First-principles data

When Ag substituting for Mg in Mg2In3MnS8 (R-3m) (1 in 4) is calculated with PBEsol, the mean density of states in a window of roughly ±0.4 eV centred on EF is 0.167 states/eV per atom, the near-EF spin polarization is 25.20 %, the cell spin magnetic moment is 7 μ_B and the largest local magnetic moment (spin contribution) is 3.442 μ_B.
We ran r²SCAN on SrCuBiS3 (P2_1/m) and found that its formation enthalpy is -1.1 eV/atom.
We ran HISS on Pb substituting for In in antiperovskite Sc3InN (Pm-3m) (1 in 7) and found that its mean density of states in a window of roughly ±0.4 eV centred on EF is 0.414 states/eV per atom.
When the (100) surface of La5P4As (Immm) (slab thickness = 8.5 Å) is calculated with SevenNet-l3i5 (machine-learned potential), the surface energy σ is 1.1 J/m^2.
We ran r²SCAN on the (110) surface of ZrRuCoGa (F-43m) (slab thickness = 8.6 Å) and found that its surface energy σ is 2.2 J/m^2.
When In3AlSb3As (Amm2) is calculated with r²SCAN, the lattice constant a is 4.488 Å, the length of lattice vector b is 8.982 Å, the c is 12.71 Å, the volumetric mass density is 5.263 g/cm³, the average nearest-neighbor distance is 2.668 Å and the mean Sb–neighbor distance (4 nearest neighbors) is 2.776 Å.
When KTlHgSnTe4 (I222) is calculated with MACE-MPA-0 (machine-learned potential), the formation enthalpy is -0.4 eV/atom.
When a boron-for-zinc substitution in hexagonal ZnS (1 out of 18) is calculated with r²SCAN, the lattice constant a is 3.789 Å, the c is 6.179 Å, the ⟨dNN⟩ (dopant site, 4-fold coordination) is 2.005 Å and the change in cell volume per atom is -1.958 %.
When Sr4MgLa (Amm2) is calculated with r²SCAN, the lattice constant a is 6.343 Å, the length of lattice vector b is 12.72 Å, the c is 6.799 Å, the volumetric mass density is 3.109 g/cm³, the average nearest-neighbor distance is 3.729 Å and the mean Mg–neighbor distance (12 nearest neighbors) is 3.971 Å.
We ran HISS on a neutral boron interstitial defect in Au5Cu3Sn8 (P-3m1) (48-atom host supercell) and found that its mean density of states in a window of roughly ±0.4 eV centred on EF is 0.299 states/eV per atom.
When Cu3AgTiTe4 (I222) is calculated with PBEsol, the median photon energy hν for optical transitions is 2.432 eV and the mixing energy relative to Cu4TiTe4 and Ag4TiTe4 in the I-42m structure is 3.900 meV atom⁻¹.
When a neutral O interstitial in Zr7TaC4N4 (Pm) (32-atom cell) is calculated with PBEsol, the mean density of states in a window of roughly ±0.4 eV centred on EF is 0.291 states/eV per atom.
In the lab, SrCuO2 (Cmcm) shows a = 3.57, b = 16.32, c = 3.91 Å (300 K, on the paper's own axes). We ran r²SCAN on SrCuO2 (Cmcm) and found that its lattice constant a is 3.597 Å, its length of lattice vector b is 16.12 Å and its c is 3.931 Å.
Measurements on MnCo2Sn (Fm-3m) find an ordered moment of 3.6 μB (L2_1, for Mn). When MnCo2Sn (Fm-3m) is calculated with BEEF-vdW, the mean density of states in a window of roughly ±0.4 eV centred on EF is 0.454 states/eV per atom, the near-EF spin polarization is 43.06 % and the largest local magnetic moment (spin contribution) is 3.204 μ_B.
Experimentally, undoped ZnSiP2 (chalcopyrite, I-42d) has a band gap of 2.1 eV. When a selenium-for-silicon substitution in chalcopyrite-type ZnSiP2 (1 out of 8) is calculated with HSEsol+SOC, the theoretical largest spacing between adjacent energy levels near the Fermi level is 0.513 eV and the theoretical electronic gap between occupied and empty levels is 0.513 eV.
We ran PBEsol+D3 on the (10-10) surface of SrMgSe2 (R-3m) (slab thickness = 9.5 Å) (remark: doubtful: the cells may differ in a second way, such as a distortion that only some of them made, so their differences needn't come from the stated change) and found that its ionization potential is 4.2 eV.